Calculated properties

CaPb2O2Cl2, indium incorporated on the lead sublattice in a sheet, 1 in every 10 substituted
functional: DFT-HSE06
remark: doubtful
largest spin moment on one atom: 0.161 μB

Ag2CdSnSe4 [I-42m], Bi substituting for Se, 1 in 20
functional: HISS
largest spin moment on one atom: 0.334 μB

BaCaMn2O5 [P4/mmm]
functional: DFT-HSE06
remark: not the ground state
largest spin moment on one atom: 3.459 μB

TbC3O6H3 [R3m]
functional: DFT-HSE06
largest spin moment on one atom: 5.947 μB
experiment: ordered moment = 8.86 μB (for Tb, 1.5 K, neutron powder diffraction in a 3 T field)

Y2RuCo [P4/mmm, tetragonal], nickel incorporated on the cobalt sublattice, 1 in every 8 substituted
functional: DFT-r2SCAN
remark: doubtful: two programs disagree under PBEsol
largest spin moment on one atom: 1.440 μB

RbCl [R3m, rhombohedral], sulfur incorporated on the chlorine sublattice (site 2 of 2), 1 in every 14 substituted
functional: DFT-PBEsol
remark: doubtful: two programs disagree under PBEsol
largest spin moment on one atom: 0.803 μB

ErSCl [Pmmn, orthorhombic]
functional: PBEsol+SOC
largest spin moment on one atom: 2.604 μB
largest orbital moment on one atom, in size: 3.257 μB

Ga3AlP3Sb [P3m1, trigonal], nickel incorporated on the gallium sublattice (site 2 of 6), 1 in every 18 substituted
functional: DFT (LDA)
largest spin moment on one atom: 0.437 μB